Calculated properties

Within MS0, Sn6Te4Se (space group C2) (remark: doubtful: it includes the strain energy of another functional's geometry) is found to have an energy of mixing from Sn6Se5 and Sn6Te5 in the C2/m structure of -1.737 meV/atom.

Within r²SCAN, a neutral Rh-on-Ru antisite (site 2 of 4) in TaRu2RhAl2 (space group P4mm) (48-atom cell) is found to have a mean outward shift of the defect site's first shell of neighbours of 0.009 Å and a largest shift of a host atom of 0.028 Å.

A neutral Sb-on-Al antisite in Ga2Al2P3Sb (space group C2) (32-atom cell) was studied in HSE06, where its computed gap between filled and empty levels equals 0.517 eV.

LaCuS2(11-20) surface (space group P3m1) (8.1 Å thick layer) was studied in HSE12, where its ionization energy equals 4.83 eV.

Within HSE06, a (101) film of Sr2BiF2 (about 8 Å thick (on the ordered crystal's own axes), with Cl for the outermost F) is found to have a computed band gap of 0.00 eV.

A neutral O interstitial in NiCO5 (space group P1) (35-atom cell) was studied in DD-r²SCANH (remark: doubtful: a missing or small moment may come from starting with too little spin, or none), where its computed widest gap near the Fermi level equals 2.119 eV, its computed gap between filled and empty levels equals 2.119 eV and its net spin moment of the cell equals 10 μB.

Cd substituting for Mg in half-Heusler MgNiSb (space group F-43m) (1 in 8) was studied in PET-OMAD-S (machine-learned potential), where its substitution energy equals 0.82 eV.

A Lu_{Ca} center in Ca2Bi2Se5 (space group P-3m1) (1/8 substitution) was studied in HSE06+D3(BJ), where its computed widest gap near the Fermi level equals 1.060 eV and its computed gap between filled and empty levels equals 0.000 eV.

An In_{Sn} center in Sc3Ir2NiSn3 (space group P-62m) (11.1% In doping) was studied in HSE06, where its density of states within about 0.4 eV of the Fermi level equals 0.267 states/eV per atom.

Within PBEsol, a Zr_{i}^0 center in Ba3ZrTi2O9 (space group Amm2) (supercell size: 30 atoms) (remark: doubtful: the moment doesn't fit the electron count, so bands are partly filled on this k-mesh) is found to have a computed widest gap near the Fermi level of 2.145 eV and a computed gap between filled and empty levels of 0.000 eV.

A Se_{Pt}^0 center (site 2 of 2) in Zr2Pt3Se10 (space group P-3m1) (supercell size: 45 atoms) was studied in r²SCAN+D3(BJ), where its density of states within about 0.4 eV of the Fermi level equals 0.155 states/eV per atom.

BaCa(100) surface (space group P4/nmm) (11.7 Å thick layer) was studied in r²SCAN, where its computed band gap equals 0.00 eV.

Within PBEsol, PdAu2Zn6 (space group C2/m) (remark: without LO-TO splitting) is found to have a highest zone-center phonon of 193 cm⁻¹.

Ga2AlN2As (space group Pm) was studied in PBEsol, where its density of states within about 0.4 eV of the Fermi level equals 0.095 states/eV per atom.

Within r²SCAN+SOC, Zr substituting for Ca in CaCu4In (space group F-43m) (1 in 4) is found to have a substitution energy of -0.33 eV.

Within LDA, Co2Ga3Sn (space group Fmm2) (remark: doubtful: it includes the strain energy of another functional's geometry) is found to have an energy of mixing from CoSn2 and CoGa2 in the I4/mcm structure of 49.11 meV/atom.

Pd substituting for Cu (next to 3 Co, 6 Cu and 3 Ru) in Ru3Co7Cu4 (space group P3m1) (25% Pd) was studied in OFR2, where its density of states within about 0.4 eV of the Fermi level equals 0.930 states/eV per atom, its spin polarisation near the Fermi level equals -32.54 %, its net spin moment of the cell equals 11.48 μB and its largest spin moment on one atom equals 1.786 μB.

Within PBEsol, a N_{C}^0 center (site 3 of 3) in Nb6C5N (space group P-31m) (supercell size: 36 atoms) is found to have a density of states within about 0.4 eV of the Fermi level of 0.413 states/eV per atom.

Within PBEsol, a Pt_{Cu} center (6-fold site) in LaCu7O12 (space group Im-3) (1/14 substitution) is found to have a density of states within about 0.4 eV of the Fermi level of 0.497 states/eV per atom.

Ir2Co5(001) surface (space group C2/m) (16.8 Å thick layer) was studied in PBEsol+DMFT, where its computed band gap equals 0.00 eV.

Within optPBE-vdW, RbMgCrBr6 (space group P312) is found to have an electron effective mass of 6.32 electron masses.

Within PET-OMAD-S (machine-learned potential), an As_{Ge} center in Y8CGe3Te4 (space group R-3m) (1/6 substitution) is found to have a substitution energy of -1.59 eV.

o-HfO2(110) surface (space group Pca21) (7.2 Å thick layer) was studied in LDA, where its ionization energy equals 6.01 eV.

Within r²SCAN, a C_{i}^0 center in BaPdCuSb2 (space group P4/nmm) (30-atom supercell, referenced to the pure elements) is found to have a formation energy of 2.95 eV.

Within PBEsol, a Ge_{Si} center (site 3 of 3) in NbSi7C8 (space group P-4m2) (1/14 substitution) is found to have a density of states within about 0.4 eV of the Fermi level of 0.260 states/eV per atom.

An O_{Cl} center (site 3 of 3) in AtCl3 (space group Cmc21) (1/24 substitution) was studied in HSE06+D3(BJ) (remark: doubtful), where its computed widest gap near the Fermi level equals 1.127 eV.

A Li_{Te}^0 center in Li3HTeO4 (space group P21/m) (36-atom supercell, referenced to the pure elements) was studied in rVV10, where its formation energy equals 4.46 eV.

Within PBEsol, AlB2-type CrB2 is found to have a density of states within about 0.4 eV of the Fermi level of 0.744 states/eV per atom, a spin polarisation near the Fermi level of 44.09 % and a largest spin moment on one atom of 0.607 μB. When it is measured, the ordered moment is 0.5 μB (for Cr, in a cycloidal order, by neutron scattering, on a very thin sample).

Within PBEsol, BaOsF6 (space group R-3m) is found to have a largest spin moment on one atom of 1.149 μB.

The (110) surface of Mn2FePdNi2 (space group P4mm) (5.8 Å film) was studied in SevenNet-0 (machine-learned potential), where its surface energy equals 1.39 J/m².

Within PBEsol, MnFe2Co (space group P-6m2) is found to have an elastic constant C12 of 146.9 GPa, an elastic constant C13 of 82.14 GPa, an elastic constant C33 of 485.5 GPa, an elastic constant C44 of 152.1 GPa, a largest spin moment on one atom of 0.923 μB and a Poisson's ratio (Hill average) of 0.204.

In3GaSe3S (space group P1) was studied in rev-vdW-DF2, where its volume equals 27.8 Å³ per atom.